Simulation summary

r²SCAN predicts that CeOF2 (P212121) has a calculated band gap of 1.64 eV.
HSE06 predicts that Sr2CaNbN3 (Cmcm) has a calculated band gap of 1.56 eV.
r²SCAN+U+rVV10 predicts that CrWCl6 (P2/m) has a calculated band gap of 1.76 eV.
PBE gives Cs4ZrSe4 (I-42m) a calculated band gap of 2.38 eV.
GW (G0W0@HSE06) gives LuInN2 (R-3m) (start: HSE06) a calculated band gap of 2.65 eV.
r²SCAN gives Sm2VRh3Si4 (C222) (remark: 4f levels left out) a calculated band gap of 0.00 eV.
r²SCAN predicts that KCuVS3 (Cmcm) has a calculated band gap of 0.00 eV.
HSE06 predicts that BaBO2Cl (P21) has a calculated band gap of 7.05 eV.
r²SCAN0 predicts that CsRbMg2F6 (Fm-3m) has a calculated band gap of 10.44 eV.
HSE06 predicts that Tl3InCl4 (R3m) has a calculated band gap of 1.92 eV.
HSE06 predicts that BiO2 (I41/a) has a calculated band gap of 2.01 eV. In the lab, BiO2 (C2/c) shows an optical gap of 2.0 eV (at an unstated temperature).
r²SCAN+U predicts that Na3UF7 (P41) has a calculated band gap of 2.01 eV.